Simulation summary

| crystal | symmetry | case | functional | result | measured |
|---|---|---|---|---|---|
| GaCdGd | P-62m | - | r2SCAN | ΔH_f -0.57 eV/atom | - |
| Bi2FeSe4 | C2/m | - | r2SCAN | calculated density 7.07 g/cm3; energy relative to competing phases 54 meV/atom; cohesion energy 3.13 eV/atom | - |
| Sr2FeWO6 | P21/c | - | r2SCAN+U | calculated density 6.69 g/cm3; energy relative to competing phases -36 meV/atom | - |
| AgBe₂BO₃F₂ | R32 | - | r2SCAN | calculated density 4.11 g/cm3; energy relative to competing phases 20 meV/atom; cohesion energy 5.58 eV/atom | - |
| CrZnRb₂F₆ | P4/mmm | - | r2SCAN+U | maximum on-site magnetic moment 3.19 Bohr magnetons; μ_0M_s 0.00 T; energy change from FM to the most stable non-FM ordering -2.5 meV per magnetic atom | - |
| MgBaS₂ | P2₁2₁2₁ | - | r2SCAN | calculated E_g 3.82 eV | - |
| Bi₂GaBa₅ | I4/mcm | - | r2SCAN | calculated density 5.66 g/cm3; energy relative to competing phases 30 meV/atom; cohesion energy 3.06 eV/atom; electronic density of states at the Fermi level N(E_F) 0.11 per eV per atom | - |
| Ac₃O₄N₃ | Cmmm | - | r2SCANh | ΔH_f -2.45 eV/atom | - |
| Zr₅BSb₃ | P6₃/mcm | - | r2SCAN+rVV10 | ΔH_f -0.92 eV/atom | - |
| URu3Si2 | P6/mmm | - | PBE | maximum on-site magnetic moment 1.81 Bohr magnetons; μ_0M_s 0.18 T; absolute spin polarisation at the Fermi level 61 %; energy change from FM to the most stable non-FM ordering 20 meV per magnetic atom | - |
| CoKO₂ | P4₁2₁2 | - | r2SCAN | ΔH_f -1.45 eV/atom | - |
| Nb₂BaO₆ | P-3c1 | no spin | r2SCAN | volume 15.7 Å^3/atom | Nb2BaO6 (P21/c): volume 13.86 Å³/atom (diffraction) |
| Ba3ZnAl2Si3 | P-62m | - | r2SCAN | maximum on-site magnetic moment 0.04 Bohr magnetons; μ_0M_s 0.02 T; absolute spin polarisation at the Fermi level 22 %; energy change from FM to the most stable non-FM ordering 15 meV per magnetic atom | - |
| VTlCl₃ | P6₃/mmc | - | r2SCAN | magnetic moment per atom 0.00 Bohr magnetons per atom | - |
| V₂NiO₆ | P-3 | - | r2SCAN | calculated E_g 1.86 eV | - |
| Sn₄RbCs₃ | P2₁/m | - | r2SCAN | calculated E_g 1.29 eV | - |
| macedonite (TiPbO₃) | - | - | r2SCAN+rVV10 | magnetic moment per atom 0.00 Bohr magnetons per atom | - |
| As₂SeS₂ | Cmc2₁ | - | r2SCAN+rVV10 | total (electronic + ionic) dielectric constant 9.5 | - |
| Os₂ReTa₂Zr | P4/mmm | compare: mixture | PBEsol | GGA-PBEsol atomic volume 16.23 Å^3/atom; E_form at the PBEsol level -0.387 eV/atom | - |
| AlSeBr | P3m1 | - | r2SCAN+D4 | magnetic moment per atom 0.00 Bohr magnetons per atom | - |
| PH₅F₂ | P-42₁m | - | r2SCAN | calculated E_g 6.79 eV | - |
| La₃CaC | Pm-3m | - | r2SCAN | calculated density 4.84 g/cm3; cohesion energy 4.28 eV/atom; electronic density of states at the Fermi level N(E_F) 1.27 per eV per atom | - |
| NaFeN | P42/mmc | - | r2SCAN | calculated density 3.67 g/cm3; cohesion energy 3.47 eV/atom; electronic density of states at the Fermi level N(E_F) 0.666 per eV per atom | - |
| CoTl₂I₄ | P2₁ | - | r2SCAN | ΔH_f -0.57 eV/atom | - |